Computed values

formula	space group	case	method	remark	result	lab value
ZnSiSb$_2$	P4/mmm	-	DFT-PBEsol	-	density ρ 6.746 g/cm3; avg. NN distance r$_{NN}$ 2.983 Å; unit cell dimension a 3.525 Å; c-axis lattice parameter 6.674 Å; average distance from the Sb site to its 14 nearest neighbors 3.198 Å	-
GeSi$_3$	R3m	ε$_{biax}$ = +4.5% in the (0001) plane	Tersoff (force field)	without LO-TO splitting	highest phonon wavenumber at q = 0 (without LO–TO splitting) 488 cm-1	Si0.75Ge0.25 (diamond-type random alloy, Fd-3m): highest zone-centre phonon 502 cm⁻¹ (film, 300 K, Raman scattering)
Ga4TeSe3	P2/m	+4.5% biaxial strain in the (001) plane, other dimensions held	DFT (LDA)	-	calculated energy band gap 0.00 eV	-
SnGe$_6$Si	P3m1	uniaxial strain ε = +1.5% along [0001]	PET-MAD-S 1.6 (machine-learned potential)	-	strain-induced change in total energy 2.090 meV atom⁻¹; uniaxial stress (+ tensile, − compressive) 1.796 GPa	-